## BAl3P2As2 (space group P3m1), Si substituting for B, 1 in 4
TPSS results
remark: doubtful: it includes the strain energy of another functional's geometry
substitutional energy: -0.63 eV

## BP (space group P-6m2), sheet, 3 layers
rev-vdW-DF2 results
energy of cleavage: 0.37 J m⁻²

## In4AlAs5 (space group R3m)
PBEsol results
a: 4.249 angstrom
c-axis length: 52.04 angstrom
ρ: 5.270 g cm⁻³
mean NN distance: 2.579 angstrom
minimum atomic pair distance r_min: 2.455 angstrom

## fluorite CdF2 (space group Fm-3m), (110) surface, 7.7 Å film
PBEsol results
computed minimum direct band gap: 2.874 eV
measured: bulk CdF2 (Fm-3m): smallest direct gap = 8.7 eV